Simulation summary

formula, symmetry, case, functional, remark, result, measured
RuCoIr₂Si₈, "P2/m, monoclinic", -, PBEsol, doubtful: it includes the strain energy of another functional's geometry, formation energy -0.5 eV/atom, -
cubic PbMoO₃, -, at 2 GPa, r²SCAN, -, volume 13 Å³/atom, -
In₆Se₇, "P2₁/m, monoclinic", -, PBEsol, -, lattice constant a 9.384 Å; lattice constant b 4.060 Å; lattice constant c 17.46 Å; density 6.307 g/cm³; mean distance to the nearest neighbour 2.716 Å; β of the conventional cell 100.6 °, a = 9.433 Å (on the paper's own axes)
SiGe, "Pm, monoclinic", -, PBE, -, calculated band gap 0.3 eV, "Si0.5Ge0.5 (alloy, amorphous): optical gap = 1.43 eV (film, hydrogenated a-Si,Ge:H, about 50 at.% Ge, magnetron sputtered, Tauc plot)"
PbTiO₃, "Imma, orthorhombic", -, PBE, doubtful, hole mass (harmonic mean over directions) 0.466 m_e, -
Ge₃Si, "P6₃mc, hexagonal", -, r²SCAN, without LO-TO splitting, highest zone-center phonon 402 cm-1, -
Ni, Fm-3m, -, PBE, -, volume 11 Å³/atom, volume = 10.94 Å³/atom (diffraction)
In₃GaAl₂P₆, "P3m1, trigonal", -, r²SCAN, -, hole mass (harmonic mean over directions) 0.299 m_e, -
Ca₂RuSnO₆, "P4/mmm, tetragonal", -, MACE-MPA-0 (machine-learned potential), -, volume 13 Å³/atom, -
S, "P3₁21, trigonal", -, PBEsol, -, electron effective mass 1.46 m_e, -
ScAlSe₃, "P6₃/mmc, hexagonal", -, PBEsol, -, volume 23 Å³/atom, -
SrFeCO2, P4/mmm, -, WC, -, calculated band gap 0.0 eV, -
Nb3S4Se2, -, sheet, PBEsol, -, mean distance to the nearest neighbour 2.479 Å; height between the outermost atoms 3.309 Å; lattice constant a 3.343 Å; lattice constant b 17.36 Å; mean distance from the Nb site to its 6 nearest neighbours 2.503 Å, -
1T'-TaTe₂, -, -, r²SCAN+D3(BJ), -, shortest distance from Ta to its first shell of neighbours 2.664 Å; longest distance from Ta to its first shell of neighbours 2.909 Å, -
TiMnCo, "Imma, orthorhombic", -, PBEsol, -, magnetic moment 0.2 μB/atom, -
hexagonal Laves phase CaMg₂, -, -, PET-OMat-S (machine-learned potential), -, volume 28 Å³/atom, volume = 28.62 Å³/atom (diffraction)